NbW in Cmmm, No. 65, at a pressure of 9 GPa by PET-OMat-S (machine-learned potential) (remark: without LO-TO splitting) → top zone-centre optical mode 239 1/cm
ThGa2 in P6/mmm, No. 191, under biaxial strain of +1.5% in the (0001) plane by PET-OMat-S (machine-learned potential) (remark: without LO-TO splitting) → top zone-centre optical mode 237 1/cm
Ni2PCl in P-4m2, No. 115, (001)-plane biaxial strain: +3%, cell clamped out of plane by DFT (PBE) (remark: without LO-TO splitting) → top zone-centre optical mode 449 1/cm
rhombohedral GeTe by DFT (PBEsol) (remark: without LO-TO splitting) → top zone-centre optical mode 123 1/cm; vs experiment: highest zone-centre phonon 122 cm⁻¹ (rhombohedral, A1 mode, Raman)
CsAuSe in Cmcm by MACE-MPA-0 (machine-learned potential) (remark: without LO-TO splitting) → top zone-centre optical mode 223 1/cm
alpha-Ti, uniaxial strain ∥ [0001]: +2.25% by EAM (force field) (remark: without LO-TO splitting) → top zone-centre optical mode 296 1/cm
RuRhAl2 in P4/mmm, No. 123 by DFT (PBEsol) (remark: without LO-TO splitting) → top zone-centre optical mode 386 1/cm
SnZnO2 in P4/mmm, No. 123 by MACE-MPA-0 (machine-learned potential) (remark: without LO-TO splitting) → top zone-centre optical mode 177 1/cm
wurtzite AlP in P6_3mc, No. 186, under biaxial strain of +2% in the (0001) plane by revPBE+D3(BJ) (remark: without LO-TO splitting) → top zone-centre optical mode 433 1/cm
trigonal Se in P3_221, No. 154 by PET-MAD-S 1.6 (machine-learned potential) (remark: without LO-TO splitting) → top zone-centre optical mode 235 1/cm; vs experiment: highest zone-centre phonon 237 cm⁻¹ (Raman-active A1 mode)
rock-salt MgSe in Fm-3m by DFT (PBE) (remark: without LO-TO splitting) → top zone-centre optical mode 173 1/cm
Al5PAs2Sb2 in R3m by PET-MAD-S 1.6 (machine-learned potential) (remark: without LO-TO splitting) → top zone-centre optical mode 423 1/cm